DFT results

compound, space group, case, theory, remark, result, experimental value
YIr, #194, -, PBEsol+U, -, volume 22.3 Å³ per atom, YIr (Pm-3m): volume 19.65 Å³/atom (diffraction)
Pb2TeCl2, P-3m1, -, r2SCAN, -, conduction-band effective mass 0.30 mₑ, -
MnOsAl, #129, "ε = +2% along [100], all other strain components zero", HSE06, -, mean density of states in a window of roughly ±0.2 eV centred on E_F 0.454 states/eV per atom; ΔE vs. the undeformed cell 6.079 meV atom⁻¹; axial stress under uniaxial loading (tensile positive) 7.819 GPa, -
YInSc2B2N6, #8, -, RS-DDH, -, computed E_g^dir 1.723 eV, -
HfTi2Zr6Ag3, #65, -, PBEsol, -, bulk modulus K 112 GPa, -
ordered HgTe0.25S0.75, #215, -, PET-OMat-S+D3(BJ) (machine-learned potential), -, polycrystalline transverse sound velocity 1.312 km s⁻¹; θ_D from the mean sound velocity 145.0 K, -
RhCu2, #12, -, r2SCAN, -, θ_D from the mean sound velocity 335.8 K, -
CsOsF6, #148, "ε_[1-100] = -1.5%, uniaxial", HSE06, -, lowest optical-branch frequency at the BZ center (negative for an imaginary mode) 28.58 cm-1, -
MoTi3N4, #47, -, GFN1-xTB (tight binding), -, lowest optical-branch frequency at the BZ center (negative for an imaginary mode) -70.47 cm-1, -
Ca2ScC3, Immm, -, MS1, -, mean density of states in a window of roughly ±0.2 eV centred on E_F 0.316 states/eV per atom, -
ZrIrPtNi, #47, -, r2SCAN, "doubtful: the cells may be in different spin or electronic states, so their differences needn't come from the stated change", lattice parameter c 4.017 Å, -
BaCdTiSe4, #125, -, PBEsol, -, volume 30.4 Å³ per atom, -
MnCoAs4, #10, -, PBEsol+DMFT, -, largest screened d-shell local moment in the paramagnetic phase 0.833 μ_B; max. d-shell μ_inst 1.999 μ_B; effective mass enhancement 1.853, -
ScInS3, #11, "ε = +1.5% along [010], all other strain components zero", PET-OMat-S+D3(BJ) (machine-learned potential), -, lowest optical-branch frequency at the BZ center (negative for an imaginary mode) 29.85 cm-1, -
ZrTaRu, #107, -, WC, -, mean density of states in a window of roughly ±0.2 eV centred on E_F 0.418 states/eV per atom; mean Fermi velocity ⟨v_F⟩ 5.449 10⁵ m/s, -
Co8Al3C, P422, -, PBEsol, -, magnetization M 0.68 μB/atom, -